Computed values

Formula & Space group & Case & Theory & Calculated band gap [eV] & measured \\
\hline
PtTa (101) surface & P4/mmm & 18.4 Å thick film & GGA-PBEsol & 0.00 & bulk PtTa (phase not stated): band gap 0 eV (a metal, no gap) \\
Ge2HfO6Ti (11-20) surface & R3m & 11.2 Å thick film & GGA-PBEsol & 1.58 & - \\
monoclinic F6Na3Sc (001) surface & - & 12.2 Å thick film & r²SCAN & 7.25 & - \\
Ti4CoAl3 & Cm & (010) surface, 6.0 Å film & HISS & 0.00 & - \\
ordered In0.2Ga0.8Sb (100) surface & I-4 & 9.8 Å thick film & GGA-PBEsol & 0.74 & - \\
CoNiPt2 & Pmm2 & - & PBEsol+DMFT & 0.00 & - \\
Pd3Pt4Ru (100) surface & I4/mmm & 9.7 Å thick film & HSE06 & 0.00 & - \\
AlB2N2P (100) surface & I-4m2 & 8.9 Å thick film & HSE06 & 1.47 & - \\
AsAuCa (11-20) surface & P-6m2 & 6.5 Å thick film & HSE06 & 0.00 & - \\
Nb3Al2 & P4/mbm & - & WC & 0.00 & - \\
LaNSeSr & Pca2_1 & - & HSE06 & 2.48 & - \\
Pd2Ta & Immm & - & HISS & 0.00 & - \\
Al2Cu & - & slab cut parallel to the (010) plane, ~8 Å thick ({110} of the parent cubic lattice), outermost Cu replaced by Ni & HSE06 & 0.00 & - \\
AgF2LiSr2Te2 & P-4m2 & - & GAM & 2.02 & - \\
AgCaGe2 (010) surface & P2_1/m & 4.2 Å thick film & HISS & 0.00 & - \\
paratellurite (O2Te) & - & - & HSE06 & 4.16 & band gap 3.58 eV (powder, 295 K, diffuse reflectance) \\